Simulation summary

formula; space group; case; lab value; theory; remark; result
yttrium scandium indium nitride Y2ScInN4; No. 166; -; -; PET-OMAD-S (machine-learned potential); -; bulk modulus B_0 168 GPa
Ruddlesden-Popper Ba2SnO4; -; +1.6% uniaxial strain along [001]; -; GLLB-SC; -; calculated min. direct gap 5.464 eV
ZB InP; -; +1.2% uniaxial strain along [111]; unstrained InP (F-43m): band gap = 1.41 eV (direct); PBE; -; calculated min. direct gap 0.372 eV
rock-salt PbSe; -; -; shear modulus = 25.4 GPa, Young's modulus = 64.3 GPa (polycrystal, PECS sintered, resonant ultrasound spectroscopy), C11 = 123.7 GPa (300 K), C12 = 19 GPa (300 K), C44 = 16.42 GPa (rock salt, 195.8 K), Poisson's ratio = 0.28; PBEsol; -; "G_VRH 30.10 GPa; VRH-averaged elastic modulus E 76.12 GPa; elastic tensor component C11 138.5 GPa; elastic tensor component C12 11.60 GPa; elastic tensor component C44 17.31 GPa; Hill-averaged Poisson ratio 0.265"
intermetallic YAg2Cd; No. 225; -; -; r²SCAN; -; "DOS within ~0.2 eV of E_F 0.620 states/eV per atom; average band velocity magnitude at E_F 5.559 10⁵ m/s"
intermetallic WMo2; No. 139; -; -; PBEsol; -; "DOS within ~0.2 eV of E_F 0.560 states/eV per atom; average band velocity magnitude at E_F 7.257 10⁵ m/s; orientationally averaged unscreened plasma frequency 8.171 eV; bare in-plane plasma frequency ω_p,ab 8.171 eV; Drude plasma energy ħω_p along the c axis 8.169 eV; ⟨ρλ⟩ (orientational average) 6.676 10⁻¹⁶ Ω m²"
B20 RuSi; -; -; -; PBEsol; -; "aggregate shear-wave velocity V_S 3.649 km s⁻¹; Debye temperature (elastic) 517.1 K"
cuprite Cu2O; -; -; band gap = 2.2 eV (0 K); GW (G₀W₀@PBE); -; calculated min. direct gap 1.133 eV
intermetallic TiAgCuW; No. 99; -; -; PBE; doubtful; maximum local spin moment 0.229 μ_B
ordered Al0.5Ga0.5P; No. 115; -; -; SCAN; -; enthalpy of mixing ΔH_mix from the F-43m end members GaP and AlP 2.578 meV/atom
half-Heusler ScNiSb; -; -; band gap = 0.38 eV (Arrhenius fit of resistivity); LDA; -; calculated energy gap 0.29 eV
ordered Ta0.5Nb0.5C; No. 187; -; -; PBEsol; -; "DOS within ~0.2 eV of E_F 0.812 states/eV per atom; average band velocity magnitude at E_F 3.571 10⁵ m/s; G_VRH 125.0 GPa; VRH-averaged elastic modulus E 329.1 GPa; elastic tensor component C11 505.4 GPa; elastic tensor component C12 177.0 GPa"